Ge2ZrSiO6 (P4/mmm) by GGA-PBEsol → mean atomic volume 11.6 Å^3/atom
rock-salt YS (Fm-3m) by optB88-vdW → DOS within ~0.2 eV of EF 0.454 states/eV per atom, average electron speed at the Fermi level 8.818 10⁵ m/s, modulus of rigidity (Hill average) 45.83 GPa, E_Hill 118.6 GPa, C11 242.6 GPa, C12 22.73 GPa; vs experiment: shear modulus 48.88 GPa (NaCl type, polycrystal), Young's modulus 125.5 GPa (single crystal, isotropic average of ultrasonic single-crystal elastic constants), C11 250 GPa, C12 20 GPa